Within PBEsol, Pt2Mo (Immm) is found to have a volume of 15 Å³ per atom. When it is measured, the volume is 14.77 Å³/atom (diffraction).
Within optB88-vdW, a neutral Mo vacancy (site 2 of 3) in WMo3STe7 (Pm) (48-atom cell) is found to have a density of states within about 0.4 eV of the Fermi level of 0.386 states/eV per atom.
Within PBEsol, As substituting for P in GaAlPSb (R3m) (1 in 7) is found to have a substitution energy of 0.0 eV.
A (001)-oriented slab of titanium disilicide (TiSi2) (about 8 Å thick) was studied in PBE+SOC, where its density of states within about 0.2 eV of the Fermi level equals 0.775 states/eV per atom.